First-principles data

When Mo2W2PdPt7 intermetallic (space group Pmm2) (+0.75% equibiaxial strain in (001)) is calculated with PBEsol, the near-Fermi-level density of states (DOS, window half-width ≈ 0.4 eV) is 0.558 states/eV per atom, the energy difference ΔE with respect to the unstrained lattice is 3.122 meV per atom and the average in-plane stress (σxx + σyy)/2 (tensile > 0) is 4.500 GPa.

When Sc6NiZn5 intermetallic (space group Immm) is calculated with LDA, the near-Fermi-level density of states (DOS, window half-width ≈ 0.4 eV) is 0.831 states/eV per atom.

We ran PBEsol on Fe3Co6Ni2Pd4 intermetallic (space group Cm) (Cm-ordered, unlike-pair fraction 33%) and found that its near-Fermi-level density of states (DOS, window half-width ≈ 0.4 eV) is 1.216 states/eV per atom, its spin polarisation near the Fermi level is -60.00 %, its largest on-site spin moment is 2.593 μ_B and its total energy with respect to the Cm configuration with 67% unlike-atom pairs is 8.700 meV per atom.

When copper indium tin antimonide (Cu4In3Sn3Sb2) (space group R3m) is calculated with HSE06, the near-Fermi-level density of states (DOS, window half-width ≈ 0.4 eV) is 0.331 states/eV per atom.

We ran HSE06 on MnCoPd2Cu8 intermetallic (space group I4mm) and found that its near-Fermi-level density of states (DOS, window half-width ≈ 0.4 eV) is 0.269 states/eV per atom, its spin polarisation near the Fermi level is -21.94 % and its largest on-site spin moment is 4.189 μ_B.

When FeO (iron monoxide) (space group I4/mmm) is calculated with PBEsol (remark: not the ground state), the near-Fermi-level density of states (DOS, window half-width ≈ 0.4 eV) is 1.260 states/eV per atom, the arithmetic mean of the Voigt and Reuss shear moduli is 38.43 GPa, the E_Hill is 107.5 GPa, the largest on-site spin moment is 3.460 μ_B, the Hill-averaged Poisson ratio is 0.398 and the longitudinal sound velocity vl (polycrystalline) is 6.070 km/s. In experiments on FeO (Fm-3m), the ordered moment is 4.03 μB (for Fe, for the composition Fe₀.₉₉O, at 8 K, by neutron diffraction, on a powder). In experiments on FeO (cubic, Fm-3m), the shear modulus is 46.8 GPa (single crystal, isotropic average from single-crystal constants, nonstoichiometric wüstite, zero-pressure value of linear fit, GHz ultrasonic interferometry). In experiments on FeO (rock salt, Fm-3m), the longitudinal speed of sound is 6.35 km/s (polycrystal).

When cesium manganese iron oxide (CsMnFeO6) (space group P-31c) is calculated with TPSS (remark: not the ground state), the near-Fermi-level density of states (DOS, window half-width ≈ 0.4 eV) is 0.299 states/eV per atom, the spin polarisation near the Fermi level is 48.31 % and the largest on-site spin moment is 2.004 μ_B.

We ran r2SCAN on PtSn2NbTe7Se (space group Pm) (-0.75% uniaxial deformation along [001]) and found that its near-Fermi-level density of states (DOS, window half-width ≈ 0.4 eV) is 0.495 states/eV per atom.

When C8H6N2O2Te4 (space group P-1) (pressurized to 1.5 GPa) is calculated with PBEsol+D3, the near-Fermi-level density of states (DOS, window half-width ≈ 0.4 eV) is 0.076 states/eV per atom.

We ran PBEsol on scandium bismuth ruthenium oxide (ScBi3Ru2O9) (space group C2/m) and found that its near-Fermi-level density of states (DOS, window half-width ≈ 0.4 eV) is 0.441 states/eV per atom, its spin polarisation near the Fermi level is -29.82 % and its largest on-site spin moment is 0.623 μ_B.

When copper indium germanide (Cu9In2Ge) (space group P4/mmm) is calculated with r2SCAN, the near-Fermi-level density of states (DOS, window half-width ≈ 0.4 eV) is 0.276 states/eV per atom.

When scandium tin oxide (Sc3SnO2) (space group P63/mmc) is calculated with LDA, the near-Fermi-level density of states (DOS, window half-width ≈ 0.4 eV) is 0.485 states/eV per atom.

When Nb2Co5NiAl4 intermetallic (space group I4/mmm) is calculated with rev-vdW-DF2, the near-Fermi-level density of states (DOS, window half-width ≈ 0.4 eV) is 0.585 states/eV per atom.

When Al3CuLiNiY3 (space group P-62c) (+2.4% biaxial strain in (0001), no Poisson relaxation) is calculated with BEEF-vdW, the near-Fermi-level density of states (DOS, window half-width ≈ 0.4 eV) is 0.808 states/eV per atom.

We ran r2SCAN on strontium palladium oxide (SrPd4O8) (space group R-3m) (+3% equibiaxial strain in (0001)) (remark: doubtful: the average over energy may be far from the value at the Fermi level itself, and can even change the other way) and found that its near-Fermi-level density of states (DOS, window half-width ≈ 0.4 eV) is 0.732 states/eV per atom.

We ran optB88-vdW on tantalum tungsten molybdenum nitride (TaW4MoN6) (space group P3m1) and found that its near-Fermi-level density of states (DOS, window half-width ≈ 0.4 eV) is 0.680 states/eV per atom.

We ran PBEsol on ZrPtNi3Pd intermetallic (space group Cm) (Cm-ordered, unlike-pair fraction 42%) and found that its near-Fermi-level density of states (DOS, window half-width ≈ 0.4 eV) is 1.060 states/eV per atom and its energy difference ΔE with respect to the R3m ordered configuration is -5.444 meV per atom.

When Ni11Si5 (space group Pm-3m) is calculated with HSE06, the near-Fermi-level density of states (DOS, window half-width ≈ 0.4 eV) is 0.353 states/eV per atom.

We ran PBEsol on Sr2NiO2Cl2 (space group I4/mmm) (no spin) and found that its near-Fermi-level density of states (DOS, window half-width ≈ 0.4 eV) is 0.586 states/eV per atom and its total energy relative to the FM-initialised calculation is 26.54 meV per Ni atom.

We ran PBEsol on Ni8Sn3 (space group C2/m) and found that its near-Fermi-level density of states (DOS, window half-width ≈ 0.4 eV) is 0.918 states/eV per atom, its arithmetic mean of the Voigt and Reuss shear moduli is 58.12 GPa, its E_Hill is 157.6 GPa, its Hill-averaged Poisson ratio is 0.355, its longitudinal sound velocity vl (polycrystalline) is 5.145 km/s and its vt (polycrystal) is 2.437 km/s.

We ran PBEsol on La2AsSb (space group R-3m) and found that its near-Fermi-level density of states (DOS, window half-width ≈ 0.4 eV) is 0.233 states/eV per atom.

We ran r2SCAN on InTa2Se2S2 (space group Cm) and found that its near-Fermi-level density of states (DOS, window half-width ≈ 0.4 eV) is 0.392 states/eV per atom and its energy difference ΔE with respect to the Imm2 ordered configuration is 5.047 meV per atom.

When Ru4NiCu3Al8 intermetallic (space group Amm2) (-1% equibiaxial strain in (010)) is calculated with WC, the near-Fermi-level density of states (DOS, window half-width ≈ 0.4 eV) is 0.356 states/eV per atom.

We ran PBEsol on CoCrSb (space group Pnma) and found that its near-Fermi-level density of states (DOS, window half-width ≈ 0.4 eV) is 0.997 states/eV per atom and its largest on-site spin moment is 2.239 μ_B.

When yttrium titanium nitride (Y5Ti3N8) (space group R-3m) (+1.6% uniaxial deformation along [1-100]) is calculated with PBEsol, the near-Fermi-level density of states (DOS, window half-width ≈ 0.4 eV) is 0.274 states/eV per atom, the energy difference ΔE with respect to the unstrained lattice is 3.269 meV per atom and the uniaxial tensile stress (negative in compression) is 5.316 GPa.

We ran PBEsol on barium cobalt silver nitride (Ba2CoAgN2) (space group Pmmm) and found that its near-Fermi-level density of states (DOS, window half-width ≈ 0.4 eV) is 0.504 states/eV per atom and its largest on-site spin moment is 0.907 μ_B.

When Ni9AuBi2 intermetallic (space group P4/mmm) is calculated with LDA, the near-Fermi-level density of states (DOS, window half-width ≈ 0.4 eV) is 1.353 states/eV per atom and the largest on-site spin moment is 0.000 μ_B.

When iridium thallium bismuth oxide (IrTl2BiO8) (space group Cmmm) is calculated with AM05, the near-Fermi-level density of states (DOS, window half-width ≈ 0.4 eV) is 0.327 states/eV per atom, the spin polarisation near the Fermi level is 16.75 % and the largest on-site spin moment is 0.466 μ_B.

We ran PBEsol on Sc2Cu9Ga (space group P4/mmm) and found that its near-Fermi-level density of states (DOS, window half-width ≈ 0.4 eV) is 0.547 states/eV per atom, its arithmetic mean of the Voigt and Reuss shear moduli is 43.91 GPa, its E_Hill is 118.2 GPa, its single-crystal elastic constant C11 is 185.5 GPa, its single-crystal elastic constant C12 is 77.75 GPa and its single-crystal elastic constant C13 is 119.3 GPa.

When LaMn2GeSi (space group I4mm) (spins alternating (100) planes) is calculated with r2SCAN, the near-Fermi-level density of states (DOS, window half-width ≈ 0.4 eV) is 0.482 states/eV per atom and the largest on-site spin moment is 3.269 μ_B.

We ran r2SCAN on GaAl3Au2Rh4Mn2Ti4 (space group Fmm2) (uniaxial strain ∥ [010]: +3%, transverse dimensions constant) and found that its near-Fermi-level density of states (DOS, window half-width ≈ 0.4 eV) is 0.381 states/eV per atom, its energy difference ΔE with respect to the unstrained lattice is 11.77 meV per atom and its uniaxial tensile stress (negative in compression) is 8.464 GPa.

We ran r2SCAN+SOC on titanium zirconium bismuth phosphide (Ti3ZrBi2P2) (space group P-6m2) (pressurized to 5 GPa) and found that its near-Fermi-level density of states (DOS, window half-width ≈ 0.4 eV) is 0.472 states/eV per atom.